Calculated properties

| Crystal | Symmetry | Functional | Volume per atom [A^3/atom] | measured |
|---|---|---|---|---|
| omega-phase Ti | - | MEAM (force field) | 17.7 | Ti (P63/mmc): volume 17.66 Å³/atom (diffraction) |
| Cu1 F6 Hf1 | R$\bar{3}$ | SevenNet-0 (machine-learned potential) | 15.2 | - |